HSE06 gives trigonal TiSi3C4 [P3m1, #156] (on the lattice of HfSi3C4) a calculated bandgap of 1.69 eV.
LDA gives trigonal MoWNi [P3m1, #156] (remark: doubtful: it includes the strain energy of another functional's geometry) a formation enthalpy of 0.28 eV atom⁻¹.
PBE gives tetragonal YCo9Si4 [I4/mcm, #140] a magnetic moment per atom of 0.35 Bohr magnetons per atom. Experimentally, it has a saturation moment per atom of 0.1143 μB (polycrystal, 2 K, magnetisation).
PBEsol gives monoclinic Ga6AlAs6Sb [Cm, #8] (remark: doubtful: the gap is so narrow that the bands may be inverted) an average electron effective mass of 0.03 m0.
r²SCAN gives monoclinic TaNbO5 [P2/m, #10] a formation enthalpy of -2.97 eV atom⁻¹.
WC predicts that hexagonal Pd2Na [P6_3/mmc, #194] has a DOS near EF (about ±0.4 eV) of 0.633 states/eV per atom.
PW91 predicts that a sheet of W2Se3S (remark: doubtful) has an average electron effective mass of 0.44 m0.
PBEsol predicts that triclinic Mg4Zr2SiGeN8 [P1, #1] has an average electron effective mass of 0.35 m0.
PBE0 predicts that NaKTaNbO6 [R3] has a calculated bandgap of 4.40 eV.
vdW-DF-cx predicts that rhombohedral Li2CuInAs2 [R3m, #160] (at 10 GPa) has a DOS near EF (about ±0.2 eV) of 0.027 states/eV per atom.
PBE predicts that monoclinic HfVS4 [C2/m, #12] (spins ferromagnetic) has a DOS near EF (about ±0.4 eV) of 0.478 states/eV per atom, a spin polarization near the Fermi level of 75.27 % and a largest local spin magnetic moment μ_spin of 1.318 μ_B.
PBE gives trigonal Cs2HfF6 [P-3m1, #164] a calculated direct band gap of 7.587 eV.
LDA predicts that cubic Li2InSn [Fm-3m, #225] (at 8 GPa) has a DOS near EF (about ±0.2 eV) of 0.240 states/eV per atom.
r²SCAN gives hexagonal BeSc2P2S [P-6m2, #187] (at 3 GPa) a lattice parameter along the a axis of 3.794 Å, a lattice parameter c of 9.857 Å, a density of 2.607 g/cc, an average nearest-neighbor distance ⟨dNN⟩ of 2.285 Å, a minimum first-shell coordination distance d_min of Sc of 2.533 Å and a maximum distance from Sc to its first-shell neighbors of 2.772 Å.
TPSS predicts that tetragonal Be12Ti has a calculated bandgap of 0.00 eV.
PBE gives monoclinic HfTiSi2 [P2_1/m, #11] (-1.6% uniaxial strain along [100]) a cell volume per atom of 16.0 Å³/atom.
PBE gives monoclinic K2Hg3Ge2Se8 [C2, #5] a hole effective mass (harmonic mean over directions) of 1.052 m0.
PBE gives orthorhombic Ba2TiPbO6 [Amm2, #38] (remark: doubtful: it includes the strain energy of another functional's geometry) a formation enthalpy of -2.35 eV atom⁻¹.
r²SCAN predicts that trigonal GaAl2N3 [P-3m1, #164] has a cell volume per atom of 8.6 Å³/atom.
PBEsol predicts that tetragonal Sr3Zr2O7 [I4/mmm, #139] has a hole effective mass (harmonic mean over directions) of 1.367 m0.
HSE06 predicts that monoclinic AlPS2Te2 [C2, #5] (+3% biaxial strain in the (001) plane) has a calculated direct band gap of 1.037 eV.
PBE predicts that orthorhombic Hf2ZrTiO8 [Pmm2, #25] (-1.5% uniaxial strain along [100]) has a lattice parameter along the a axis of 3.906 Å, a lattice parameter b of 3.971 Å, a lattice parameter c of 10.51 Å, a density of 6.357 g/cc, an average nearest-neighbor distance ⟨dNN⟩ of 2.020 Å and a minimum first-shell coordination distance d_min of Hf of 2.027 Å.
optB88-vdW predicts that tetragonal CaFCl [P4/nmm, #129] (+0.75% biaxial strain in the (001) plane) (remark: doubtful) has a hole effective mass (harmonic mean over directions) of 1.579 m0.
r²SCAN gives CoNiSi2 [Pmm2] a calculated bandgap of 0.00 eV.
CHGNet 0.3.0 (machine-learned potential) gives TaSi [Fm-3m] a cell volume per atom of 16.3 Å³/atom.
SCAN predicts that trigonal TaSi3C4 [P3m1, #156] (remark: doubtful: it includes the strain energy of another functional's geometry) has a formation enthalpy of -0.18 eV atom⁻¹.
PBE gives monoclinic LuTaO4 [P2/c, #13] a cell volume per atom of 12.4 Å³/atom. In experiments on it, the volume is 11.92 Å³/atom (diffraction).
r²SCAN predicts that Pb2MnFeO6 [P4/mmm] (remark: doubtful: it includes the strain energy of another functional's geometry) has a formation enthalpy of -1.50 eV atom⁻¹.
PET-OMat-S (machine-learned potential) gives GeSi3 [R3m] (+3% biaxial strain in the (0001) plane) a cell volume per atom of 22.2 Å³/atom.
PBE gives tetragonal LaMnAsBi [I4/mmm, #139] a formation enthalpy of -0.64 eV atom⁻¹.
PBEsol predicts that tetragonal Sr2ZrSnO6 [I4/m, #87] (-2% biaxial strain in the (110) plane) (remark: doubtful) has a hole effective mass (harmonic mean over directions) of 2.200 m0.
PET-OMat-S (machine-learned potential) predicts that CuPdOSe [Cm] has an arithmetic mean of the Voigt and Reuss shear moduli of 26.36 GPa, a Hill-averaged Young's modulus of 72.88 GPa, a maximum zone-centre vibrational frequency of the computational cell of 495.7 cm⁻¹, a Hill-averaged Poisson ratio of 0.382, a polycrystalline longitudinal sound velocity of 4.335 km s⁻¹ and a shear sound speed (polycrystalline) of 1.892 km s⁻¹.